Formula  Symmetry  Case  Method  Remark  Calculated VBM–CBM gap [eV]  experiment
GaFeV  I4mm  -  rSCAN  -  0.00  -
GaRe2C  C2/m  -  r2SCAN-L  -  0.00  -
aluminum selenide  Pna2_1  at 1.5 gigapascals  evGW0@PBEsol  -  1.75  Al2Se3 (α) at ambient pressure: band gap 3.1 eV
Ca4AgPd3Zn2  C2  -  HSE06  -  0.00  -
PtSnTiS6  R3  -  HSE06+D3  -  1.57  -
C6H18Cl4P2Si  P2_1/c  at 2 gigapascals  PBEsol+D3  -  4.32  -
Ni2PdPtFe4  Cmmm  at 10 gigapascals  HSE06  -  0.00  -
bismuth selenochloride  P2_1/m  -  LDA  -  0.97  -
Fe2As2N3Br3  P1  -  HSE06  -  0.99  -
Bi3La4Te  P2/c  -  HSE06  -  0.00  -
rubidium germanium chloride  Amm2  -  HSE06  doubtful: two programs disagree under PBEsol  1.95  RbGeCl3 (P21/m): optical gap 3.9 eV (powder, UV-visible absorption edge)
SnZnMg  P6_3/mmc  -  HSE06  -  0.00  -
Al3CoTi2  Cmmm  -  PBEsol+DMFT  -  0.00  -
Cr2Cu2Ba2TeS5  Pm  -  LDA  doubtful: the gap is so narrow that the bands may be crossed or inverted  0.11  -
half-Heusler SnPtU  -  -  HSE06  -  0.00  -
Ag2CaGeO4  I222  in the unit cell of SrAg2GeO4  HSE06  doubtful  0.90  -